LiMn2O4 (P213) / r²SCAN+U / bulk modulus 133 GPa [measured: LiMn2O4 (cubic spinel, Fd-3m): bulk modulus = 119 GPa (powder, 300 K, high-pressure synchrotron XRD)]
BaFe6O10 (F23) / r²SCAN+U / energy of formation -1.78 eV per atom
Cs4BiCu6SbF22 (Cm) / r²SCAN+U / density 4.79 g/cm³ / energy above competing phases 28 meV/atom
zinc-blende germanium carbide / r²SCAN+rVV10 / net moment 0.00 μB per atom
tetragonal Ba2CoN (barium cobalt nitride) (I4/mcm, no. 140) / PBEsol / net moment 0.00 μB per atom
W3S7 (Pmmn) / r²SCAN+rVV10 / energy of formation -0.61 eV per atom
triclinic Ta2O7C (P1, no. 1) / r²SCAN+rVV10 / density 5.94 g/cm³ / energy above competing phases 105 meV/atom / cohesive energy 6.94 eV/atom
orthorhombic AlMgPO (Cmc21, no. 36) / r²SCAN+rVV10 / theoretical least direct gap 2.71 eV
Mg4Hf3VN8 (R-3m), double counting: fixed, bands: pbesol, kelvin: 600 / PBEsol+DMFT at 600 K with a fixed double counting / magnetic ions' share of the states at the poorer edge of the gap by DMFT, taken as 0 if there is no gap or a wide band sets it 0.00 %
hexagonal Re3MnRu3B3 (rhenium manganese ruthenium boride) (P63mc, no. 186) / a learned potential, on a structure that the potential relaxed and DFT didn't / volume by a learned potential, on a structure that it relaxed and DFT didn't 11.30 Å³ per atom / formation energy by a learned potential, on a structure that it relaxed and DFT didn't -0.219 eV per atom / energy above rivals by a learned potential, on a structure that it relaxed and DFT didn't 32 meV per atom
tetragonal Ti-Fe-Pd-Sn compound Ti4Fe2Pd3Sn4(100) surface (P42/nmc, no. 137) / r2SCAN / surface energy 1.63 J/m²
cubic Ba4TiNb3O12 (barium titanium niobium oxide) (Im-3m, no. 229), double counting: following, bands: r2scan, kelvin: 600 / r²SCAN+DMFT at 600 K / magnetic ions' share of the states at the poorer edge of the gap by DMFT, taken as 0 if there is no gap or a wide band sets it 0.00 %
Fe2P-type Mn2P (P-62m) / r2SCAN / shear modulus 87 GPa / Young's modulus 208 GPa
tetragonal InSn2I5 (indium tin iodide) (I4/mcm, no. 140) / HSEsol / theoretical band gap 1.74 eV
Pt2TiGe (Fm-3m) / r2SCAN / energy of formation -0.56 eV per atom
hexagonal Sc-Co-Ga-Sn compound Sc3Co3Ga2Sn (P-62m, no. 189) / r2SCAN / energy of formation -0.41 eV per atom
Ti5Cr2C7 (P-1), (-112) surface / r2SCAN / surface energy 1.52 J/m²
monoclinic Sc-Rh-Cu compound ScRhCu2 (P21/m, no. 11) / r2SCAN / volume 14.1 Å³ per atom
orthorhombic YCu2Si (yttrium copper silicide) (Cmcm, no. 63) / r2SCAN / density 6.03 g/cm³ / energy above competing phases 60 meV/atom / cohesive energy 4.64 eV/atom / states at Fermi level 0.45 per eV per atom
chalcopyrite lithium indium ditelluride (I-42d, no. 122), light: lamp, lifetime: 1, gap: HSE06, bands: semilocal, shift: -0.3 / HSE06, with r²SCAN's spin-orbit correction and a shift set by hand (remark: with an input set by hand) / theoretical band gap in the cell 1.74 eV [measured: band gap = 1.5 eV (tetragonal, direct)]
FeScRuO5 (Cc) / r²SCAN+U / net moment 0.00 μB per atom
orthorhombic YFe2AlC (yttrium iron aluminum carbide) (Cmcm, no. 63) / r2SCAN / net moment 0.00 μB per atom
hexagonal ScBeP (scandium beryllium phosphide) (P63/mmc, no. 194) / r2SCAN / net moment 0.00 μB per atom
tetragonal Ni2Pd4Te (nickel palladium telluride) (P4/mmm, no. 123) / r2SCAN / density 9.99 g/cm³ / cohesive energy 4.06 eV/atom / states at Fermi level 0.48 per eV per atom